First-principles data

[DFT (r2SCAN)] Sr5N2Se2 (C2/m), ε_biax = +3% in the (001) plane, all other strains zero: hole mass (harmonic mean over directions) = 1.735 m_e, energy relative to the unstrained cell = 17.20 meV/atom, mean in-plane stress, positive in tension = 3.329 GPa
[hybrid DFT (HSE06)] ZnHfO3 (R3c): calculated band gap = 5.36 eV
[vdW-DF2] BaSr2Mg3O6 (C2), strained +4.5% in shear between [100] and [010]: hole mass (harmonic mean over directions) = 2.946 m_e
[r²SCAN+D3(BJ)] BiSF (P63mc): volume = 21.3 Å³/atom
[SevenNet-l3i5 (machine-learned potential)] Tl2Ti2O7 (C2/m): volume = 15.1 Å³/atom
[DFT-PBEsol] MnIrPt6 (I4/mmm), +2.4% biaxial strain in the (001) plane, other dimensions held: density of states within about 0.4 eV of the Fermi level = 1.105 states/eV per atom, largest spin moment on one atom = 4.029 μB, energy relative to the unstrained cell = 29.79 meV/atom, mean in-plane stress, positive in tension = 12.59 GPa
[DFT (r2SCAN)] rock salt HgS: density of states within about 0.2 eV of the Fermi level = 0.405 states/eV per atom, mean Fermi velocity = 5.141 10⁵ m/s
[DFT-PBEsol] Pb2GeBeTe4 (Cmmm): energy of formation = -0.03 eV/atom
[optB88-vdW] KMgBiI6 (P312): volume = 41.5 Å³/atom
[DFT-PBEsol] SrNiTeO6 (P312): elastic constant C13 = 61.92 GPa, elastic constant C33 = 128.7 GPa, elastic constant C44 = 43.83 GPa, Poisson's ratio (Hill average) = 0.297, longitudinal speed of sound in a polycrystal = 5.810 km/s, transverse speed of sound in a polycrystal = 3.123 km/s
[DFT (r2SCAN)] CoPdNi2Si4 (Pm), ε_biax = +3% in the (001) plane, all other strains zero (remark: doubtful): energy relative to the unstrained cell = 26.98 meV/atom
[hybrid DFT (HSE06)] α-MnSO4, strained +4.5% in shear between [010] and [100]: net moment = 0.83 μB/atom
[DFT (LDA)] FePt4Zn (P4/mmm), (001) biaxial strain, ε = -1.5%: net moment = 0.55 μB/atom
[DFT-PBEsol] GaSeO (P1) (remark: without LO-TO splitting): top optical phonon = 609 cm-1
[PET-OMat-S (machine-learned potential)] Co2AgSi4 (R-3m): elastic constant C44 = 12.38 GPa, Poisson's ratio (Hill average) = 0.374, longitudinal speed of sound in a polycrystal = 5.382 km/s, transverse speed of sound in a polycrystal = 2.417 km/s, elastic Debye temperature = 333.3 K
[DFT (r2SCAN)] Cu2InAlS2Se2 (P1): mean electron mass = 0.15 m_e
[HISS] SrMg2Cd2 (I4/mmm): calculated band gap = 0.00 eV
[MACE-MPA-0 (machine-learned potential)] NbGeSi2O8 (Pm): bulk modulus = 231 GPa
[HISS] Ca2Co3Cd (R-3m), parallel spins: calculated band gap = 0.00 eV
[hybrid DFT (HSE06)] MgHg4SeTe4 (Imm2): mean electron mass = 0.04 m_e
[DFT (r2SCAN)] NbSn2 (Fddd), pressurized to 4 GPa: lattice constant a = 5.616 Å, lattice constant b = 9.783 Å, lattice constant c = 18.98 Å, density = 8.414 g/cm³, mean distance to the nearest neighbour = 2.862 Å, shortest distance from Sn to its first shell of neighbours = 2.839 Å; vs expt.: NbSn2 (Fddd): a = 5.648, b = 9.86, c = 19.127 Å (diffraction, on the paper's own axes); NbSn2 (Fddd) at ambient pressure: density = 8.08 g/cm³
[hybrid DFT (HSE06)] rock salt USb: volume = 32.6 Å³/atom; vs expt.: volume = 29.45 Å³/atom (diffraction)
[HSE12] CaCdMn8As4 (P2/m): net moment = 2.42 μB/atom
[rev-vdW-DF2] Ti3MoSe8 (P-3m1): density = 5.728 g/cm³, mean distance to the nearest neighbour = 2.553 Å, lattice constant a = 3.471 Å, lattice constant c = 24.21 Å, mean distance from the Mo site to its 6 nearest neighbours = 2.578 Å